Simulation summary

Task: estimate the non-SCC DFTB (tight binding) result for orthorhombic tridymite (SiO2) [C222_1].
Answer: volume 13.9 Å³ per atom
As measured, it has a volume of 15.08 Å³/atom (diffraction).

Task: estimate the PBE+D3(BJ) result for TaSnTe4 [P2/m].
Answer: volume 29.2 Å³ per atom

Q: What does SevenNet-l3i5+D3(BJ) (machine-learned potential) give for orthorhombic PdHfSi [Pnma]?
A: The volume is 15.8 Å³ per atom.
Experimentally, it has a volume of 16.05 Å³/atom (diffraction).

Q: What does PET-OMat-S+D3(BJ) (machine-learned potential) give for monoclinic Y2CaTe2Se2 [P2/m]?
A: The volume is 30.5 Å³ per atom.

Q: What does PET-OMAD-S (machine-learned potential) give for GeSiO4 [Pc]?
A: The volume is 15.1 Å³ per atom.

Task: estimate the PBE result for monoclinic AlAg [P2/m].
Answer: volume 17.0 Å³ per atom
Measurements on AlAg (R-3m) find a volume of 17.18 Å³/atom (diffraction).

Q: What does MACE-MPA-0 (machine-learned potential) give for trigonal K2Sb2HfS6 [P-3]?
A: The volume is 28.0 Å³ per atom.

Task: estimate the SevenNet-l3i5 (machine-learned potential) result for orthorhombic TiPbO3 [Amm2].
Answer: volume 13.1 Å³ per atom
As measured, TiPbO3 (P4mm) has a volume of 12.68 Å³/atom (298 K, diffraction).

Task: estimate the MACE-MPA-0 (machine-learned potential) result for rhombohedral BiNbLi2O6 [R-3].
Answer: volume 11.9 Å³ per atom

Q: What does MACE-MPA-0 (machine-learned potential) give for Ba4HfTiZr2O12 [I4/mmm]?
A: The volume is 14.7 Å³ per atom.

Task: estimate the PBE result for tetragonal NiFeO2 [P4/mmm].
Answer: volume 9.8 Å³ per atom

Task: estimate the rev-vdW-DF2 result for monoclinic SnHf2S6 [C2/m].
Answer: volume 22.5 Å³ per atom